Task: estimate the DFT (PBEsol) result for HfFeNO (R3m).
Answer: density of states within about 0.2 eV of the Fermi level 0.509 states/eV per atom, mean Fermi velocity 1.942 10⁵ m/s, spin polarisation near the Fermi level -99.98 % and largest spin moment on one atom 2.889 μB

Task: estimate the PW91 result for B11 TiAg (P4/nmm) (+1.5% biaxial strain in the (001) plane, other dimensions held).
Answer: density of states within about 0.2 eV of the Fermi level 0.463 states/eV per atom, energy relative to the unstrained cell 5.831 meV/atom and mean in-plane stress, positive in tension 3.427 GPa

Task: estimate the PET-MAD-S 1.6 (machine-learned potential) result for B1 lutetium nitride.
Answer: volume 13.1 Å³ per atom
As measured, it has a volume of 13.53 Å³/atom (diffraction).

Q: What does DFT (PBEsol) give for La<sub>2</sub>PtSi<sub>6</sub> (Amm2)?
A: The volume is 20.0 Å³ per atom.

Q: What does SevenNet-0 (machine-learned potential) give for SnWS<sub>4</sub> (P3m1) (remark: doubtful: it includes the strain energy of another functional's geometry)?
A: The formation energy is -0.46 eV per atom.

Q: What does DFT (PBE) give for NbSiCSn (P3m1)?
A: The formation energy is 0.75 eV per atom.

Task: estimate the r2SCAN meta-GGA result for Ta<sub>6</sub>PtPd (P4/mmm) (remark: doubtful: it includes the strain energy of another functional's geometry).
Answer: formation energy -0.20 eV per atom

Q: What does DFT (PBE) give for La<sub>2</sub>SnO<sub>4</sub> (I4/mmm)?
A: The density is 6.334 g/cm³, the mean distance to the nearest neighbour is 2.153 Å, the lattice constant a is 4.342 Å, the lattice constant c is 12.81 Å and the mean distance from the Sn site to its 6 nearest neighbours is 2.253 Å.

Q: What does PET-OMat-S (machine-learned potential) give for Ta4MoC5 (R-3m)?
A: The bulk modulus is 318 GPa.

Q: What does DFT (PBEsol) give for Hg<sub>2</sub>SSe (R-3m) (remark: doubtful)?
A: The density of states within about 0.2 eV of the Fermi level is 0.455 states/eV per atom.

Task: estimate the DFT (PBE) result for lanthanum niobate (I4<sub>1</sub>/a).
Answer: volume 14.4 Å³ per atom
Experimentally, LaNbO4 (C2/c) has a volume of 13.95 Å³/atom (diffraction).

Q: What does DFT (PBEsol) give for ScRuLa2O6 (#87)?
A: The density of states within about 0.2 eV of the Fermi level is 0.429 states/eV per atom, the spin polarisation near the Fermi level is -92.89 % and the largest spin moment on one atom is 0.739 μB.

Q: What does PET-MAD-S 1.6 (machine-learned potential) give for titanium orthosilicate (F-43m) ([110], [001] shear strain component = +1.2%)?
A: The lowest optical phonon at the zone centre (negative if imaginary) is -42.98 cm⁻¹.

Q: What does vdW-DF give for α-Sr<sub>2</sub>VO<sub>4</sub> (I4/mmm) (remark: doubtful)?
A: The density of states within about 0.4 eV of the Fermi level is 0.431 states/eV per atom.

Task: estimate the DFT (PBEsol) result for W2MoN3 (Amm2) (-1% biaxial strain in the (001) plane).
Answer: density of states within about 0.2 eV of the Fermi level 0.494 states/eV per atom, energy relative to the unstrained cell 5.528 meV/atom and mean in-plane stress, positive in tension -8.684 GPa

Task: estimate the MACE-MPA-0 (machine-learned potential) result for MnFePtNi<sub>9</sub> (P4mm).
Answer: elastic constant C44 126.6 GPa, Poisson's ratio (Hill average) 0.294, longitudinal speed of sound in a polycrystal 5.769 km/s, transverse speed of sound in a polycrystal 3.116 km/s and elastic Debye temperature 457.2 K

Task: estimate the PET-OMat-S (machine-learned potential) result for AgCu<sub>2</sub>Al<sub>3</sub> (P4/mmm).
Answer: volume 14.5 Å³ per atom

Q: What does DFT-LDA give for W<sub>2</sub>TeO<sub>9</sub> (Cm) (remark: doubtful: it includes the strain energy of another functional's geometry)?
A: The formation energy is -1.95 eV per atom.

Q: What does r2SCAN meta-GGA give for Na<sub>2</sub>VMo<sub>2</sub>O<sub>8</sub> (P-1)?
A: The largest spin moment on one atom is 2.480 μB.

Q: What does HSE06@PBE give for MgZnO<sub>2</sub> (R-3m) (-3% [0001] uniaxial strain, lateral dimensions fixed)?
A: The computed band gap is 4.74 eV.
Measurements on MgZnO2 (alloy, P63mc) find a band gap of 4.5 eV (film).

Task: estimate the DFT (PBE) result for quartz-type gallium phosphate (at p = 8 GPa).
Answer: volume 11.6 Å³ per atom
In the lab, GaPO4 (P3121) at ambient pressure shows a volume of 12.74 Å³/atom (293 K, diffraction).

Task: estimate the optB88-vdW+U result for Ba<sub>2</sub>PbHfO<sub>6</sub> (P4/mmm) (remark: doubtful).
Answer: hole mass (harmonic mean over directions) 1.211 m_e

Task: estimate the DFT (PBEsol) result for Ti<sub>3</sub>VO<sub>6</sub> (R3) (remark: doubtful).
Answer: density of states within about 0.2 eV of the Fermi level 0.277 states/eV per atom and spin polarisation near the Fermi level -40.41 %

Q: What does DFT (PBE) give for Ge9Si (Imm2)?
A: The volume is 23.6 Å³ per atom.

Q: What does DFT (PBEsol) give for HfSnO4 (I41/a)?
A: The volume is 11.3 Å³ per atom.

Task: estimate the PET-MAD-S 1.6 (machine-learned potential) result for In<sub>3</sub>AsSb<sub>2</sub> (I-4m2) (remark: without LO-TO splitting).
Answer: highest zone-center phonon frequency 196 cm⁻¹

Task: estimate the optB88-vdW result for LiFeNbO<sub>4</sub> (Imma) (remark: doubtful: it includes the strain energy of another functional's geometry).
Answer: formation energy -2.14 eV per atom

Task: estimate the PET-OMAD-S (machine-learned potential) result for Au (Fm-3m).
Answer: volume 16.9 Å³ per atom
Measurements on it find a volume of 16.88 Å³/atom (293 K, diffraction).

Q: What does DFT-LDA give for Y<sub>6</sub>AlN<sub>7</sub> (C2/m) (remark: doubtful: the gap is so narrow that the bands may be inverted)?
A: The mean electron effective mass is 0.20 electron masses.

Task: estimate the rev-vdW-DF2 result for AsSb<sub>3</sub>Se<sub>3</sub>Te<sub>3</sub> (R3m) (remark: doubtful: it includes the strain energy of another functional's geometry).
Answer: formation energy -0.11 eV per atom

Q: What does PW91 give for matlockite-type BaFBr?
A: The volume is 26.1 Å³ per atom.
Experimentally, it has a volume of 25.20 Å³/atom (diffraction).

Q: What does SevenNet-l3i5 (machine-learned potential) give for HfZrGe<sub>2</sub>O<sub>8</sub> (I-4)?
A: The elastic constant C44 is 67.33 GPa, the Poisson's ratio (Hill average) is 0.325, the longitudinal speed of sound in a polycrystal is 6.792 km/s, the transverse speed of sound in a polycrystal is 3.456 km/s and the elastic Debye temperature is 523.1 K.